Calculations on hexagonal molybdenum phosphide (+1.6% uniaxial strain along [0001]) with AM05 yield a density of states within about 0.2 eV of the Fermi energy of 0.370 states/eV per atom, an average Fermi velocity of 6.498 10⁵ m/s, a ħω_p (directional average) of 5.632 eV, an ab-plane unscreened plasma frequency of 5.286 eV, a Drude plasma energy ħω_p along the c axis of 6.266 eV and a directionally averaged resistivity–mean free path product of 11.00 10⁻¹⁶ Ω m².
Calculations on VTaC$_2$ [P$\bar{6}$m2, #187] with DFT-r2SCAN yield a density of states within about 0.2 eV of the Fermi energy of 0.535 states/eV per atom, an average Fermi velocity of 4.696 10⁵ m/s, a ħω_p (directional average) of 5.528 eV, an ab-plane unscreened plasma frequency of 4.701 eV, a Drude plasma energy ħω_p along the c axis of 6.890 eV and a directionally averaged resistivity–mean free path product of 8.506 10⁻¹⁶ Ω m².
Calculations on KCu2Se2 [I4/mmm] with DFT (LDA) yield a density of states within about 0.2 eV of the Fermi energy of 0.497 states/eV per atom.
Calculations on face-centered cubic lithium (+2.4% biaxial strain in the (110) plane) with DFT-PBEsol yield a density of states within about 0.2 eV of the Fermi energy of 0.491 states/eV per atom, an average Fermi velocity of 8.054 10⁵ m/s, a ħω_p (directional average) of 6.582 eV, a directionally averaged resistivity–mean free path product of 9.669 10⁻¹⁶ Ω m² and an avg. in-plane stress (+ = tension) of 0.519 GPa. When unstrained Li (Im-3m) is measured, the plasma energy is 6.4 eV (by fitting optical data).
With TPSS, we obtain for BP [Fm-3m] a density of states within about 0.2 eV of the Fermi energy of 0.379 states/eV per atom and an average Fermi velocity of 11.10 10⁵ m/s.
Calculations on PdMg [Pm$\bar{3}$m, #221] (on the lattice of PdIn) with DFT-PBEsol yield a density of states within about 0.2 eV of the Fermi energy of 0.432 states/eV per atom, an average Fermi velocity of 6.300 10⁵ m/s, a ħω_p (directional average) of 7.480 eV and a directionally averaged resistivity–mean free path product of 8.268 10⁻¹⁶ Ω m².
With DFT (LDA), we obtain for β-LiAl [Fd-3m] (at 10 GPa) a density of states within about 0.2 eV of the Fermi energy of 0.148 states/eV per atom.
Calculations on InAlNSb [R3m, #160] with PBE+D3(BJ) yield a density of states within about 0.2 eV of the Fermi energy of 0.221 states/eV per atom.
Calculations on AuIn2 [Fm-3m] (+2% biaxial strain in the (111) plane) with DFT-r2SCAN yield a density of states within about 0.2 eV of the Fermi energy of 0.343 states/eV per atom, an average Fermi velocity of 11.65 10⁵ m/s and an avg. in-plane stress (+ = tension) of 2.132 GPa.
Calculations on Mo [Im-3m] with RPBE yield a density of states within about 0.2 eV of the Fermi energy of 0.624 states/eV per atom and an average Fermi velocity of 8.088 10⁵ m/s.
With r²SCAN+SOC, we obtain for TiTaMoAl5 [P4/mmm] a density of states within about 0.2 eV of the Fermi energy of 0.525 states/eV per atom.
Calculations on B2 RhAl [Pm-3m] (-1.5% uniaxial strain along [111]) with DFT-PBEsol yield a density of states within about 0.2 eV of the Fermi energy of 0.254 states/eV per atom, an average Fermi velocity of 5.326 10⁵ m/s, a ħω_p (directional average) of 4.918 eV, an ab-plane unscreened plasma frequency of 4.924 eV, a Drude plasma energy ħω_p along the c axis of 4.908 eV and a directionally averaged resistivity–mean free path product of 17.00 10⁻¹⁶ Ω m².
With DFT-r2SCAN, we obtain for CaF2-type cobalt disilicide a density of states within about 0.2 eV of the Fermi energy of 0.322 states/eV per atom, an average Fermi velocity of 7.851 10⁵ m/s, a ħω_p (directional average) of 6.546 eV and a directionally averaged resistivity–mean free path product of 9.335 10⁻¹⁶ Ω m². In experiments on it, the plasma energy is 5.8 eV (optical).
Calculations on WSi [Pm$\bar{3}$m, #221] with DFT-PBEsol yield a density of states within about 0.2 eV of the Fermi energy of 1.089 states/eV per atom, an average Fermi velocity of 4.648 10⁵ m/s, a modulus of rigidity (Hill average) of 64.77 GPa, a Hill Young's modulus E$_H$ of 178.8 GPa, an elastic constant C$_{11}$ of 294.0 GPa and an elastic constant C$_{12}$ of 225.0 GPa.
Calculations on β-tin [I4$_1$/amd, #141] (-0.8% biaxial strain in the (001) plane) with DFT (LDA) yield a density of states within about 0.2 eV of the Fermi energy of 0.463 states/eV per atom and an average Fermi velocity of 12.88 10⁵ m/s.
Calculations on AsAlNSb [R3m, #160] with DFT-PBE yield a density of states within about 0.2 eV of the Fermi energy of 0.056 states/eV per atom.
Calculations on NbSiC$_2$ [P3m1, #156] with r²SCAN+D3(BJ)-ATM (remark: doubtful: the average over energy may be far from the value at the Fermi level itself, and can even change the other way) yield a density of states within about 0.2 eV of the Fermi energy of 0.322 states/eV per atom.
With revPBE, we obtain for titanium diboride [P6/mmm, #191] (on the lattice of MgB2) a density of states within about 0.2 eV of the Fermi energy of 0.138 states/eV per atom.
With DFT-r2SCAN, we obtain for AuPd$_2$In [P$\bar{3}$m1, #164] a density of states within about 0.2 eV of the Fermi energy of 0.386 states/eV per atom, a modulus of rigidity (Hill average) of 24.74 GPa, a Hill Young's modulus E$_H$ of 69.71 GPa, an elastic constant C$_{11}$ of 127.2 GPa, an elastic constant C$_{12}$ of 109.8 GPa and an elastic constant C$_{13}$ of 126.3 GPa.
With DFT-r2SCAN, we obtain for AlNbC [R3m, #160] a density of states within about 0.2 eV of the Fermi energy of 0.190 states/eV per atom, an average Fermi velocity of 5.927 10⁵ m/s, a ħω_p (directional average) of 3.771 eV, an ab-plane unscreened plasma frequency of 4.001 eV, a Drude plasma energy ħω_p along the c axis of 3.264 eV and a directionally averaged resistivity–mean free path product of 20.86 10⁻¹⁶ Ω m².
Calculations on Cu3Au-type ScPt$_3$ (+1.5% uniaxial strain along [001]) with DFT-PBEsol yield a density of states within about 0.2 eV of the Fermi energy of 0.677 states/eV per atom, an average Fermi velocity of 3.897 10⁵ m/s, a ħω_p (directional average) of 4.851 eV, an ab-plane unscreened plasma frequency of 4.868 eV, a Drude plasma energy ħω_p along the c axis of 4.817 eV and a directionally averaged resistivity–mean free path product of 10.16 10⁻¹⁶ Ω m².
With DFT-r2SCAN, we obtain for D022 hafnium trialuminide a density of states within about 0.2 eV of the Fermi energy of 0.293 states/eV per atom, an average Fermi velocity of 7.017 10⁵ m/s, a ħω_p (directional average) of 5.021 eV, an ab-plane unscreened plasma frequency of 5.143 eV, a Drude plasma energy ħω_p along the c axis of 4.768 eV and a directionally averaged resistivity–mean free path product of 15.14 10⁻¹⁶ Ω m².
With DFT-r2SCAN, we obtain for IrAu [Pm$\bar{3}$m, #221] a density of states within about 0.2 eV of the Fermi energy of 1.590 states/eV per atom and an average Fermi velocity of 3.631 10⁵ m/s.
With DFT-r2SCAN, we obtain for yuanjiangite (AuSn) (+1% biaxial strain in the (11-20) plane) a density of states within about 0.2 eV of the Fermi energy of 0.310 states/eV per atom, an average Fermi velocity of 11.81 10⁵ m/s, an E$_{strain}$ of 1.112 meV atom⁻¹ and an avg. in-plane stress (+ = tension) of 0.783 GPa.
With DFT-PBE, we obtain for strontium disilicide [I4$_1$/amd, #141] (on the lattice of LaSi2) a density of states within about 0.2 eV of the Fermi energy of 0.271 states/eV per atom.
Calculations on titanium arsenide [P6$_3$/mmc, #194] (on the lattice of TiS) with WC yield a density of states within about 0.2 eV of the Fermi energy of 1.018 states/eV per atom and an average Fermi velocity of 3.162 10⁵ m/s.
With DFT (LDA), we obtain for iridium oxide [P4$_2$/mnm, #136] (-0.75% biaxial strain in the (100) plane) a density of states within about 0.2 eV of the Fermi energy of 0.468 states/eV per atom.
Calculations on CaNi$_2$Si$_2$ [I4/mmm, #139] (on the lattice of LaNi2Si2) with DFT-PBEsol yield a density of states within about 0.2 eV of the Fermi energy of 0.593 states/eV per atom, a ħω_p (directional average) of 5.405 eV, an ab-plane unscreened plasma frequency of 5.388 eV, a Drude plasma energy ħω_p along the c axis of 5.438 eV, a directionally averaged resistivity–mean free path product of 9.617 10⁻¹⁶ Ω m² and a ρ$_{0λ}$ within the basal plane of 9.102 10⁻¹⁶ Ω m².
With AM05, we obtain for yttrium monoselenide [Fm$\bar{3}$m, #225] (on the lattice of YS) a density of states within about 0.2 eV of the Fermi energy of 0.407 states/eV per atom and an average Fermi velocity of 9.960 10⁵ m/s.
Calculations on TaMo$_3$ [Cmmm, #65] with DFT-PBEsol yield a density of states within about 0.2 eV of the Fermi energy of 0.467 states/eV per atom, an average Fermi velocity of 7.157 10⁵ m/s, a ħω_p (directional average) of 7.206 eV and a directionally averaged resistivity–mean free path product of 8.387 10⁻¹⁶ Ω m².
Calculations on Be [P63/mmc] (-1.2% uniaxial strain along [0001]) with optB88-vdW yield a density of states within about 0.2 eV of the Fermi energy of 0.062 states/eV per atom, a ħω_p (directional average) of 5.813 eV, an ab-plane unscreened plasma frequency of 6.205 eV, a Drude plasma energy ħω_p along the c axis of 4.935 eV, a directionally averaged resistivity–mean free path product of 18.38 10⁻¹⁶ Ω m² and a ρ$_{0λ}$ within the basal plane of 16.61 10⁻¹⁶ Ω m².
With rev-vdW-DF2, we obtain for Pd2Cd3 [P-3m1] a density of states within about 0.2 eV of the Fermi energy of 0.380 states/eV per atom.